Q: What does WC give for In₃SbP₂ in I4̄m2, no. 119 (biaxially strained by -0.5% in the (110) plane)?
A: The volume is 29 Å³/atom.

Task: estimate the rev-vdW-DF2 result for P-Cu₂WS₄ (biaxially strained by +1.5% in the (001) plane).
Answer: energy relative to the unstrained cell 3.758 meV/atom and mean in-plane stress, positive in tension 1.681 GPa

Q: What does DFT (LDA) give for CoCuAl₅ in Cm, no. 8 (uniaxially strained by +2.4% along [010])?
A: The density of states within about 0.2 eV of the Fermi level is 0.369 states/eV per atom, the energy relative to the unstrained cell is 4.882 meV/atom and the uniaxial stress, positive in tension is 4.507 GPa.

Q: What does MACE-MPA-0 (machine-learned potential) give for Cs2K3CuO2Te in P-4m2 (remark: without LO-TO splitting)?
A: The top optical phonon is 600 cm-1.

Task: estimate the r2SCAN+rVV10 result for VSSe in P3m1, no. 156.
Answer: density of states within about 0.2 eV of the Fermi level 0.351 states/eV per atom, spin polarisation near the Fermi level 4.45 % and largest spin moment on one atom 1.012 μB

Q: What does DFT (PBE) give for CaMgTa₂N₄ in I4̄m2, no. 119?
A: The lattice constant a is 4.442 Å, the lattice constant c is 9.073 Å, the density is 8.947 g/cm³, the mean distance to the nearest neighbour is 2.205 Å, the shortest distance from Mg to its first shell of neighbours is 2.223 Å and the longest distance from Mg to its first shell of neighbours is 2.315 Å.

Task: estimate the DFT (PBEsol) result for SnGe2O6 in C2/c (+1% biaxial strain in the (001) plane).
Answer: lattice constant a 10.15 Å, lattice constant b 9.128 Å, lattice constant c 5.599 Å, density 4.898 g/cm³, mean distance to the nearest neighbour 1.783 Å and shortest distance from Sn to its first shell of neighbours 1.996 Å

Q: What does HSE06@PBE give for Tl₃AsSe₂S in Cm, no. 8 (biaxially strained by +1.5% in the (001) plane)?
A: The calculated band gap is 0.8 eV.

Task: estimate the DFT (PBE) result for CaMg₂Sb₂ in P3̄m1, no. 164 (constrained to the CaMg₂Bi₂ lattice).
Answer: mean distance to the nearest neighbour 3.008 Å and mean distance from the Sb site to its 7 nearest neighbours 3.115 Å

Task: estimate the DFT (r2SCAN) result for ZrSi₃O₈ in Fmm2, no. 42.
Answer: lattice constant a 5.447 Å, lattice constant b 12.93 Å, lattice constant c 13.95 Å, density 2.052 g/cm³ and mean distance to the nearest neighbour 1.638 Å

Task: estimate the DFT (PBEsol) result for a sheet of FeSe (remark: doubtful; without LO-TO splitting).
Answer: top optical phonon 348 cm-1

Q: What does SevenNet-l3i5 (machine-learned potential) give for Cu2MgSiO4 in P-3m1 (remark: without LO-TO splitting)?
A: The top optical phonon is 762 cm-1.

Q: What does DFT (PBEsol) give for Ni₂GeSi in Pmc2₁, no. 26 (uniaxially strained by -1.5% along [010])?
A: The density of states within about 0.2 eV of the Fermi level is 0.259 states/eV per atom, the energy relative to the unstrained cell is 1.020 meV/atom and the uniaxial stress, positive in tension is -1.744 GPa.

Q: What does TPSS give for cubic CaTiO₃ in Pm3̄m, no. 221?
A: The calculated band gap is 2.0 eV.
When CaTiO3 (perovskite, Pnma) is measured, the band gap is 3.5 eV (approximate).

Q: What does DFT (PBE) give for SiSn in I4̄m2, no. 119 (at 6 GPa)?
A: The volume is 20 Å³/atom.

Task: estimate the rSCAN result for C₅Si₉ in R3m, no. 160.
Answer: density of states within about 0.4 eV of the Fermi level 0.209 states/eV per atom

Task: estimate the HSE06@PBE result for a freestanding sheet of H₂CdO₂ (in-plane εxx = εyy = -2%).
Answer: calculated band gap 3.8 eV

Task: estimate the HSE03 result for Sn4S7Se in R3m.
Answer: calculated band gap 1.6 eV

Q: What does HSE06@PBE give for MgCdSe₂ in R3m, no. 160?
A: The calculated band gap is 2.2 eV.

Task: estimate the PBE0 result for Hg3SSeTe in P3m1 (-0.8% biaxial strain in the (0001) plane) (remark: doubtful: the k-mesh, or the interpolation on it, may be too coarse).
Answer: calculated band gap 0.7 eV

Q: What does PBEsol+U give for ZrSiO₄ in Cmmm, no. 65?
A: The volume is 10 Å³/atom.
In experiments on ZrSiO4 (I41/amd), the volume is 10.86 Å³/atom (diffraction).

Q: What does DFT (PBEsol) give for MnZnSe₂ in C2/m, no. 12 (biaxially strained by -1% in the (001) plane)?
A: The net moment is 0.0 μB/atom.

Task: estimate the DFT (PBEsol) result for Ta₆Mo in C2/m, no. 12 (uniaxial ε_[010] = +3%, ε⊥ = 0).
Answer: density of states within about 0.2 eV of the Fermi level 1.137 states/eV per atom, energy relative to the unstrained cell 14.27 meV/atom and uniaxial stress, positive in tension 8.551 GPa

Task: estimate the DFT (PBE) result for CoNiSi₄ in P4/mmm, no. 123 (biaxially strained by -2.4% in the (001) plane).
Answer: strain normal to the (001) plane 3.024 %